Calculated properties

We ran vdW-DF3-opt2 on baddeleyite (zirconia) and found that its C33 is 222 GPa, its C44 is 86.4 GPa and its C66 is 129 GPa.

We ran B3LYP on barium zinc fluoride [Cmc21, No. 36] and found that its cell volume per atom is 16 Å^3/atom. When it is measured, the volume is 14.83 Å³/atom (150 K, diffraction).

We ran HSE06+D3 on monoclinic boron sulfide and found that its calculated smallest direct gap is 3.20 eV.

When CsTmCdTe3 [Cmcm, No. 63] is calculated with B3LYP (remark: 4f levels left out), the calculated smallest direct gap is 2.74 eV. As measured, it has a band gap of 2.01 eV (orthorhombic).

We ran r2SCAN0 on cesium arsenide [P63cm, No. 185] (geometry: r2SCAN-rVV10) and found that its calculated E_g is 1.4 eV.

We ran DFT-PBE on α-BeH2 [Ibam] and found that its cell volume per atom is 8 Å^3/atom. Measurements on it find a volume of 8.09 Å³/atom (diffraction).

When Heusler Ni2TiSn is calculated with vdW-DF2, the cell volume per atom is 15 Å^3/atom. Experimentally, it has a volume of 14.11 Å³/atom (diffraction).

We ran DFT-r2SCAN on spinel Sn3N4 [Fd-3m] and found that its cohesive energy (E_c) is 4.05 eV per atom.

When rock-salt LaS [Fm-3m] is calculated with RPBE, the a is 5.929 angstrom. When it is measured, a = 5.855 Å.

We ran LAK on orthorhombic cobalt monophosphide and found that its magnetic moment is 0.2 μ_B/atom.

We ran vdW-DF3-opt2 on 1T-tin diselenide and found that its formation energy from the elements is -0.3 eV per atom. Measurements on it find a formation enthalpy of -124.7 kJ/mol (298 K).

When rock-salt SrTe [Fm-3m] (on the r2SCAN+rVV10 structure) is calculated with QSGW with the vertex, the calculated E_g is 3.3 eV. When it is measured, the smallest direct gap is 3.6 eV (optical spectroscopy).

We ran vdW-DF-cx on delafossite cuprous chromite (remark: without LO-TO splitting) and found that its top zone-centre optical mode is 682 1/cm. When it is measured, the highest zone-centre phonon is 703 cm⁻¹ (3-layer polytype, powder, Raman).

When 2H-tin disulfide [P-3m1, No. 164] is calculated with DFT-r2SCAN, the aggregate shear modulus is 16.8 GPa, the effective isotropic Young modulus Y is 41.2 GPa, the orientation-averaged Poisson's ratio is 0.227, the C12 is 31.9 GPa, the C13 is 4.9 GPa and the C44 is 4.2 GPa.

When ScAu [Pm-3m, No. 221] is calculated with MS2, the formation energy from the elements is -0.8 eV per atom. As measured, ScAu (Pm-3m) has a formation enthalpy of -152 kJ/mol.

When potassium tetrasilicate [P63/m, No. 176] is calculated with DFT-PBE, the formation energy from the elements is -2.6 eV per atom. In the lab, K2Si4O9 (phase not stated) shows a formation enthalpy of -1035 kcal/mol (298 K, crystalline, from the elements).

When ZnCr2O4 [Fd-3m] is calculated with BEEF-vdW, the cell volume per atom is 11 Å^3/atom. In the lab, it shows a volume of 10.32 Å³/atom (298 K, diffraction).

We ran rev-vdW-DF2 on MnP-type chromium arsenide and found that its bulk modulus K is 94 GPa.

When Cs3Sb2I9 [P-3m1] is calculated with BEEF-vdW, the formation energy from the elements is -1.0 eV per atom.

When K4Ge(P2S6)2 [C2/c] (on the r2SCAN+rVV10 structure) is calculated with DD-r2SCANH with spin-orbit coupling, the calculated E_g is 4.0 eV. As measured, K4Ge(P2S6)2 (monoclinic) has a band gap of 3.0 eV (single crystal).

When Gd5Si3 [P63/mcm, No. 193] is calculated with RPBE, the magnetic moment is 4.7 μ_B/atom.

We ran DFT-r2SCAN on chalcopyrite copper indium sulfide [I-42d, No. 122] and found that its formation energy from the elements is -0.6 eV per atom. In the lab, CuInS2 (I-42d) shows a formation enthalpy of -221.7 kJ/mol, or -0.5744 eV/atom.

We ran r2SCAN+D3 on strontium thiogallate [Fddd, No. 70] and found that its formation energy from the elements is -1.4 eV per atom.

We ran HSE06+D3 on ZrSnS3 [Pnma] and found that its formation energy from the elements is -1.3 eV per atom.

We ran r2SCAN+U on europium manganite [Pnma, No. 62] and found that its cell volume per atom is 11 Å^3/atom. As measured, EuMnO3 (Pnma) has a volume of 11.67 Å³/atom (diffraction).

We ran DFT-r2SCAN on SrGeO3 [Pm-3m] and found that its total (electronic + ionic) dielectric constant is 20. Experimentally, SrGeO3 (Pm-3m) has a static permittivity of 100 (perovskite, approximate, powdered compact, capacitance at 100 kHz, decompressed high-pressure phase, far-IR reflectivity and capacitance).

We ran vdW-DF3-opt2 on RbCu2VS4 [Ama2] and found that its cell volume per atom is 22 Å^3/atom. When RbCu2VS4 (Ama2) is measured, the volume is 22.71 Å³/atom (293 K, diffraction).

We ran DFT-PBEsol on α-manganese(II,III) oxide (remark: in its own antiferromagnetic order) and found that its magnetic moment is 0.0 μ_B/atom. In the lab, Mn3O4 (I41/amd) shows a net moment of 0.264 μB/atom (the net moment of a spiral magnetic structure, on a single crystal).

We ran HSE06+D3 on K3B6O10Br [R3m, No. 160] and found that its formation energy from the elements is -2.5 eV per atom.

We ran r2SCAN+D4 on thorium oxyselenide [P4/nmm, No. 129] and found that its calculated smallest direct gap is 1.20 eV. In the lab, ThOSe (P4/nmm) shows a band gap of 1.65 eV (single crystal, single-crystal optical absorption).

We ran DFT-PBEsol on TmAu2 [I4/mmm, No. 139] and found that its formation energy from the elements is -0.9 eV per atom.

We ran RPBE on Fe2Mo3O8 [P63mc] and found that its a is 5.852 angstrom and its unit-cell parameter c is 10.109 angstrom. In the lab, it shows a = 5.782, c = 10.053 Å (kamiokite).